Simulation summary

A (11-20)-oriented surface of Si-XII (7.0 Å film with H-terminated surfaces) was studied in DFT-LDA, where its conduction band minimum below the vacuum level equals 3.70 eV.
Within DFT (PBEsol), Ga2GeSiO7 (Cm) is found to have a highest zone-center phonon frequency of the computed cell of 1102 cm⁻¹.
chalcopyrite CuGaSe2 was studied in DFT (PBE), where its crystal density equals 5.339 g cm⁻³, its average distance from each atom to its closest neighbor equals 2.440 angstrom, its lattice parameter a equals 5.672 angstrom, its unit cell dimension c equals 11.26 angstrom and its mean nearest-neighbour (NN) distance of gallium for a coordination number of 4 equals 2.471 angstrom. Measurements on it find a density of 5.56 g/cm³ (chalcopyrite) and a = 5.618 Å.
Within GLLB-SC, a neutral S vacancy in Zn2SSe (R3m) (28-atom cell) is found to have a calculated widest gap in the density of states around E_F of 3.191 eV and a calculated HOMO-LUMO gap of 3.191 eV.
the bismuth niobium oxide BiNbO4 (I41/amd) was studied in DFT (PBEsol), where its C33 equals 239.6 GPa, its C44 equals 25.78 GPa, its highest zone-center phonon frequency of the computed cell equals 865.8 cm⁻¹, its polycrystalline Poisson's ratio ν (Hill average) equals 0.373, its speed of sound (longitudinal, polycrystalline) equals 5.069 km/s and its transverse acoustic velocity v_T in polycrystalline form equals 2.281 km/s.
Within PET-OMAD-S (machine-learned potential), intermetallic Mg2AgLa (Fm-3m) is found to have a polycrystalline Poisson's ratio ν (Hill average) of 0.423, a speed of sound (longitudinal, polycrystalline) of 3.171 km/s, a transverse acoustic velocity v_T in polycrystalline form of 1.159 km/s and a θ_D from the mean sound velocity of 136.6 K.
The (100) surface of Ge3Si (P-4m2) (13.9 Å film, hydrogen-capped) was studied in DFT (PBEsol), where its film thickness t between the outermost non-hydrogen atom centers equals 11.91 angstrom and its closest contact distance among atoms other than hydrogen equals 2.393 angstrom.
Within r2SCAN+D3(BJ), Hg(Ga) in gallium aluminum nitride Ga2AlN3 (Imm2) (substitution level 1/10) is found to have a total spin magnetic moment of the cell of 1 Bohr magnetons and a maximum local spin moment of 0.188 Bohr magnetons.
A 2D sheet of AlNbN2Br2 (Pm) (1 layer thick) was studied in WC, where its IP equals 5.56 eV.
Within GW (G₀W₀@PBE), the yttrium scandium aluminum oxide YScAl2O6 (R3) is found to have a calculated band gap of 6.82 eV.
Se(Br) in CuBrI (P-4m2) (substitution level 1/8) was studied in PBE+D3(BJ) (remark: doubtful), where its unit cell dimension c equals 11.47 angstrom.
Within rev-vdW-DF2, a 2D sheet of hafnium zirconium sulfide HfZrS4 (C2/m) (2 layers thick) is found to have a conduction band minimum below the vacuum level of 5.48 eV.